Simulation summary

[PBE] RbTbSe2 (R-3m, no. 166): formation energy = -1.75 eV/atom
[optB86b-vdW] PtAs2 (Pa-3): formation energy = -0.51 eV/atom [measured: formation enthalpy -176 kJ/mol (give or take 0.051, at 298 K, from decomposition pressures by torsion effusion)]
[PBE] zircon-type ScPO4 (I41/amd): formation energy = -2.87 eV/atom
[vdW-DF3-opt2] cubic Rb2S: formation energy = -1.10 eV/atom [measured: formation enthalpy -83.2 kcal/mol (298 K)]
[PET-OMat (a learned potential that was trained on PBE), at its own relaxed structure and not DFT's] hexagonal Mn5Si3 (P63/mcm, no. 193): formation energy = -0.35 eV/atom [measured: formation enthalpy -48 kcal/mol (D88, 298 K)]
[HSE06, corrected for spin-orbit coupling] monoclinic WO3 (P21/c): formation energy = -2.11 eV/atom [measured: formation enthalpy -842.7 kJ/mol (monoclinic, 298 K)]
[revPBE] AgIO3 (Pca21, no. 29): formation energy = -0.14 eV/atom [measured: formation enthalpy -171.1 kJ/mol (298 K)]
[LAK] LiSrAl3N4 (P-1, no. 2): formation energy = -1.28 eV/atom
[SCAN] erlichmanite (OsS2): formation energy = -0.43 eV/atom [measured: formation enthalpy -34.9 kcal/mol (298 K)]
[vdW-DF-cx] RbCuZrSe3 (Cmcm, no. 63): formation energy = -1.15 eV/atom
[revPBE+D3] fluorite CdF2 (Fm-3m, no. 225): formation energy = -2.10 eV/atom [measured: formation enthalpy -698.7 kJ/mol (298 K)]
[MS2] triclinic CuWO4 (P-1, no. 2): formation energy = -1.64 eV/atom [measured: formation enthalpy -1105 kJ/mol, or -1.9088 eV/atom (298 K)]
[HSEsol] LiCu3TiS4 (P-43m, no. 215): formation energy = -1.00 eV/atom
[vdW-DF-cx] Bi2I4O13 (P212121, no. 19): formation energy = -0.68 eV/atom
[HSE06] C40 VSi2 (P6422): formation energy = -0.53 eV/atom [measured: formation enthalpy -30 kcal/mol (298 K)]
[PBE] monoclinic Cu2GeS3 (Cc, no. 9): formation energy = -0.33 eV/atom [measured: formation enthalpy -213.7 kJ/mol (298 K, EMF)]